Calculated properties

* rhombohedral MnAl$_2$TiO$_6$ (R3), +1% (0001) biaxial strain, out-of-plane dimension fixed: AM05 (remark: not the ground state) total magnetic moment per atom 0.50 μ_B/atom
* tetragonal CaMn$_2$P$_2$ (I4/mmm): GGA-PBEsol total magnetic moment per atom 0.41 μ_B/atom
* orthorhombic PuRu$_2$Si$_2$ (Fmmm), +3.6% (001) biaxial strain, out-of-plane dimension fixed: PBEsol+SOC (remark: not the ground state) total magnetic moment per atom 0.00 μ_B/atom
* WVS2Se2 (No. 187): HSE06+D3(BJ) total magnetic moment per atom 0.17 μ_B/atom
* monoclinic double perovskite Sr$_2$CrSbO$_6$ (C2/m), parallel spin alignment: PBEsol+U total magnetic moment per atom 0.30 μ_B/atom
* trigonal RhCo$_5$Ni$_4$ (P3m1): r²SCAN total magnetic moment per atom 1.28 μ_B/atom
* cubic EuHg (Pm$\bar{3}$m), relaxed from Pnma: HSE06 total magnetic moment per atom 3.62 μ_B/atom
* tetragonal CoPtMn$_2$ (I$\bar{4}$m2): GGA-PBEsol (remark: doubtful: it relaxed to a cell whose proportions differ from the given one's by over 8%) total magnetic moment per atom 0.26 μ_B/atom
* monoclinic Ag$_3$ReF$_7$ (Cm): AM05 total magnetic moment per atom 0.27 μ_B/atom
* Pb3Ni2O5 (Cmmm): HSE06 total magnetic moment per atom 0.00 μ_B/atom
* rhombohedral LiGaMn$_2$O$_6$ (R3), in the ferromagnetic phase: GGA-PBEsol total magnetic moment per atom 0.60 μ_B/atom
* monoclinic MoCrSb$_4$ (Cm), +2.4% (001) biaxial strain, out-of-plane dimension fixed: r²SCAN total magnetic moment per atom 0.00 μ_B/atom
* hexagonal V$_3$Nb$_3$Ge$_2$Si (P$\bar{6}$2m), AFM, alternating (0001) planes: OFR2 total magnetic moment per atom 0.00 μ_B/atom
* tetragonal Eu$_2$HgSeTe$_2$ (I4/mmm): optB88-vdW+U total magnetic moment per atom 2.29 μ_B/atom
* tetragonal FeSi$_5$ (I4/mcm), with the lattice vectors of FeGa$_5$: r²SCAN total magnetic moment per atom 0.34 μ_B/atom
* TiPt2Al4 (R-3m), +0.75% biaxial strain in the (11-20) plane: GGA-PBEsol total magnetic moment per atom 0.10 μ_B/atom
* monoclinic CrPt$_5$ (Pm), with the lattice vectors of CrAu$_5$: r²SCAN total magnetic moment per atom 0.00 μ_B/atom
* cubic ScFe$_4$Ga (F$\bar{4}$3m), noncollinear tetrahedral spin configuration: r²SCAN total magnetic moment per atom 0.00 μ_B/atom
* trigonal CoIr$_3$Ge$_2$ (P3m1): OFR2 total magnetic moment per atom 0.19 μ_B/atom
* ε-Fe$_3$Ge: r²SCAN total magnetic moment per atom 1.91 μ_B/atom; vs experiment: net moment = 1.5 μB/atom (by magnetisation measurements)
* monoclinic MnAu$_6$Ag$_2$ (C2/m), +2.4% (100) biaxial strain: LDA total magnetic moment per atom 0.47 μ_B/atom
* CoNiPt2 (Pmmm), Pmmm order with 50% unlike pairs: WC total magnetic moment per atom 0.81 μ_B/atom
* Co5Ni2Si2Ge2 (P3m1): revTPSS total magnetic moment per atom 0.26 μ_B/atom
* tetragonal CaIrFeGe$_2$ (I$\bar{4}$m2): MS-B86bl total magnetic moment per atom 0.29 μ_B/atom
* trigonal Y$_2$Co$_4$In$_3$ (P$\bar{3}$m1): AM05 total magnetic moment per atom 0.34 μ_B/atom
* rhombohedral K$_4$NiP$_2$ (R$\bar{3}$m): GGA-PBEsol (remark: not the ground state) total magnetic moment per atom 0.28 μ_B/atom
* rhombohedral FeBr$_3$ (iron tribromide) (R$\bar{3}$): r2SCAN+rVV10 (remark: not the ground state) total magnetic moment per atom 1.25 μ_B/atom
* B2 RhMn: HSE06 total magnetic moment per atom 2.23 μ_B/atom
* monoclinic La$_2$Mn$_2$Al$_2$C (C2/m), AFM, alternating (010) planes: GGA-PBEsol total magnetic moment per atom 0.00 μ_B/atom
* Ta3NbFe4Co4Ga4 (P-43m), at 4 GPa: BEEF-vdW total magnetic moment per atom 0.25 μ_B/atom
* orthorhombic Mn$_2$IrO$_4$ (Imma), Imma configuration, 46% heteroatomic pairs: v2-sregTM (remark: not the ground state) total magnetic moment per atom 1.29 μ_B/atom
* NpNi2Ge2 (I4/mmm): HSE06 total magnetic moment per atom 0.00 μ_B/atom